CaNb2O6 (Pbcn) / hybrid DFT (HSE06) / E_form -3.0 eV per atom [observed: formation enthalpy -2664 kJ/mol (powder, 298.15 K)]
MoF3 (R-3c) / r2SCAN+U / E_form -2.8 eV per atom
K₅CuSb₂ (R3̄m, No. 166) / r2SCAN+rVV10 / E_form -0.5 eV per atom
AgMnF3 (Pnma) / r2SCAN+U / E_form -2.2 eV per atom
Cs2Hg3Te4 (Ibam) / r2SCAN+rVV10 / E_form -0.6 eV per atom
AsI₃ (P1̄, No. 2) / r2SCAN+D4 / E_form -0.2 eV per atom [observed: AsI3 (D0_5, trigonal, R-3): formation enthalpy -58.2 kJ/mol (298 K)]
LaGdSb (I4/mmm, No. 139) / DFT (r2SCAN) / E_form -1.1 eV per atom
Cs₃Cu₈Se₆ (C2/m, No. 12) / DFT-PBE / E_form -0.5 eV per atom
Li2GeTeO6 (R3) / r2SCAN+rVV10 / E_form -1.8 eV per atom
ordered U₂Se₀.₅S₀.₅ (P6̄m2, No. 187) / DFT (r2SCAN) / E_form -1.0 eV per atom
SrLaMnO₄ (I4mm, No. 107) / DFT (r2SCAN) / E_form -3.0 eV per atom
RbBiS₂ (R3̄m, No. 166) / HSE06+D3 / E_form -0.9 eV per atom
Zn3CrS4 (I222) / r2SCAN+rVV10 / E_form -0.8 eV per atom
NaSO₃F·H₂O (P2₁, No. 4) / r2SCAN+rVV10 / E_form -1.6 eV per atom
NiRe₂O₈ (C2/m, No. 12) / r2SCAN+rVV10 / E_form -1.7 eV per atom
Sc₂Ni₂Si (Cmce, No. 64) / DFT (r2SCAN) / E_form -0.7 eV per atom
SrTaF₇ (Cmcm, No. 63) / DFT (r2SCAN) / E_form -3.8 eV per atom
Ta₂Os₃Be (P6₃/mmc, No. 194) / DFT (r2SCAN) / E_form -0.2 eV per atom
Th₂Re₂O₁₁ (I4/mmm, No. 139) / DFT (r2SCAN) / E_form -2.5 eV per atom
Na₂GeTeO₆ (R3, No. 146) / DFT-PBE / E_form -1.5 eV per atom
Ta₃GeC (Cmcm, No. 63) / DFT (r2SCAN) / E_form -0.6 eV per atom
Na₄Ba₂O(PO₄)₂ (I4/mmm, No. 139) / DFT (r2SCAN) / E_form -2.5 eV per atom
Y₂RuZn₃ (P2₁/m, No. 11) / DFT (r2SCAN) / E_form -0.4 eV per atom
Fe₃RhN (P4/mmm, No. 123) / DFT (r2SCAN) / E_form 0.0 eV per atom
LaCoO₃ (P1̄, No. 2) / hybrid DFT (HSE06) / E_form -2.5 eV per atom [observed: LaCoO3 (R-3c): formation enthalpy -1232 kJ/mol, or -2.554 eV/atom (powder, 298.15 K, acid solution calorimetry)]
CsCoO₂ (Cc, No. 9) / r2SCAN+U / E_form -1.4 eV per atom
ScAg2Ga (Fm-3m) / DFT (r2SCAN) / E_form -0.3 eV per atom
Sm₅CuBi₃ (P6₃/mcm, No. 193) / DFT (r2SCAN) / E_form -0.8 eV per atom
AcCl₂F (P6₃/mmc, No. 194) / optB86b-vdW / E_form -3.3 eV per atom
CuReO4 (P-1), no spin / DFT (r2SCAN) / E_form -1.4 eV per atom
W2Re3Co3B4 (Pm) / DFT (r2SCAN) / E_form -0.2 eV per atom
K2NiF4-type Rb₂MgF₄ (I4/mmm, No. 139) / DFT-PBE / E_form -3.1 eV per atom